Computed values

β-beryllia, +2% biaxial strain parallel to (100) by PET-MAD-S 1.6+D3(BJ) (machine-learned potential) -> volume per atom 7 Å³/atom [expt.: unstrained BeO (P42/mnm): volume = 6.97 Å³/atom (diffraction)]
vanadium ditelluride in R3m, #160 by optPBE-vdW -> volume per atom 27 Å³/atom [expt.: VTe2 (C2/m): volume = 24.47 Å³/atom (diffraction)]
V3Pd7 in C2/m, spins alternating (010) planes by r²SCAN -> volume per atom 15 Å³/atom
VCd12 in Im-3, #204 by r²SCAN -> volume per atom 22 Å³/atom
TiIrCoCu in Pmmm, #47 by MACE-MPA-0 (machine-learned potential) -> volume per atom 13 Å³/atom
FeNi9Cu2 in P4/mmm by EAM (force field) -> volume per atom 11 Å³/atom
RuZr5N5 in C2/m by r²SCAN -> volume per atom 13 Å³/atom
Sr3Al2In4 in C2/m, #12 by PBEsol -> volume per atom 28 Å³/atom
SrAuSe2 in C2/m, #12 by r²SCAN (remark: doubtful: the cells may differ in a second way, such as a distortion that only some of them made, so their differences needn't come from the stated change) -> volume per atom 27 Å³/atom
HfZrMo4O16 in C2/m by PET-OMAD-S (machine-learned potential) -> volume per atom 16 Å³/atom
Ag2HgSiSeTe3 in Cm, #8 by PBEsol -> volume per atom 29 Å³/atom
inverse perovskite Ca3SnO, at 2 gigapascals by MACE-MPA-0 (machine-learned potential) -> volume per atom 22 Å³/atom [expt.: Ca3SnO (Pm-3m) at ambient pressure: volume = 22.59 Å³/atom (diffraction)]
ordered Sn0.5Ge0.5Pb2 in P3m1, #156 by LDA -> volume per atom 34 Å³/atom
ordered Ga0.8Al0.2P in I-4m2, #119 by PBEsol -> volume per atom 20 Å³/atom
Tl4SiC4 in P63mc by PBEsol -> volume per atom 17 Å³/atom
Au3Sb in Pm-3m, #221 by PET-OMat-S (machine-learned potential) -> volume per atom 20 Å³/atom
Sn4S5Se2Te in P3m1, #156 by rev-vdW-DF2 -> volume per atom 25 Å³/atom
Ga4Al3NSb6 in R3m, #160 by r²SCAN -> volume per atom 26 Å³/atom
HfNbSe3Te in Pm, #6 by rVV10 -> volume per atom 25 Å³/atom
UAl3 in Pm-3m, +2.25% uniaxial strain along [001] by HSEsol (remark: not the ground state) -> volume per atom 20 Å³/atom [expt.: unstrained UAl3 (Pm-3m): volume = 19.23 Å³/atom (diffraction)]
AlBPSb in Pm, #6 by N12 -> volume per atom 19 Å³/atom
NiFe in P4_2/mmc, #131, initialized in the P42/mmc phase by EAM (force field) -> volume per atom 11 Å³/atom [expt.: NiFe (P4/mmm): volume = 11.49 Å³/atom (diffraction)]
LaPt3 in Pm-3m by LDA -> volume per atom 18 Å³/atom [expt.: volume = 16.91 Å³/atom (diffraction)]
C6H5BrN2 in P-1, #2, at 4 gigapascals by r²SCAN+D4 -> volume per atom 10 Å³/atom
BaSiTe3 in C2/m, #12 by HSE06 -> volume per atom 37 Å³/atom
CSe in Pnma by HSE06+D3 -> volume per atom 33 Å³/atom
Ag3Sn in P6_3/mmc, #194, +0.8% biaxial strain parallel to (10-10) by PBEsol -> volume per atom 18 Å³/atom [expt.: unstrained Ag3Sn (Pmmn): volume = 18.49 Å³/atom (diffraction)]
GeSnSTe in P4/mmm, at 4 GPa by PBEsol -> volume per atom 24 Å³/atom
rock-salt mercuric sulfide by MACE-MPA-0 (machine-learned potential) -> volume per atom 22 Å³/atom [expt.: HgS (F-43m): volume = 25.05 Å³/atom (diffraction)]
Hg2Cd4S3Se3 in P3m1 by Stillinger-Weber (force field) -> volume per atom 26 Å³/atom
LiTaO3 in R-3c by PBEsol -> volume per atom 11 Å³/atom [expt.: LiTaO3 (R3c): volume = 10.56 Å³/atom (diffraction)]
dinickel phosphide in I4/mcm, #140 by SevenNet-0 (machine-learned potential) (remark: doubtful) -> volume per atom 12 Å³/atom [expt.: Ni2P (P-62m): volume = 11.17 Å³/atom (diffraction)]